When novgorodovaite (CaCH2O3Cl) (biaxial ε∥ = +1%, (001) plane) is calculated with GGA-PBE, the volume per atom is 12 Å^3/atom. Measurements on unstrained CaCH2O3Cl (C2/m) find a volume of 11.88 Å³/atom (diffraction).